Simulation summary

Within SevenNet-l3i5 (machine-learned potential), Nb3TiS8 [C2/m] is found to have a formation enthalpy of -0.9 eV/atom.
Experiment gives TiO2 (P42/mnm) a volume of 10.40 Å³/atom (diffraction). rutile TiO2 [P42/mnm] was studied in DFT (r2SCAN), where its cell volume per atom equals 10 Å³/atom.
Nb3V3As2 [R32] (-0.8% [11-20] uniaxial strain) was studied in DFT (r2SCAN) (remark: doubtful), where its average DOS within approximately ±0.2 eV of the Fermi level equals 0.494 states/eV per atom.
B2 RuAl [Pm-3m] (-0.8% uniaxial strain along [001]) was studied in DFT-PBE (remark: without LO-TO splitting), where its highest-frequency Γ mode without LO–TO splitting equals 311 cm-1.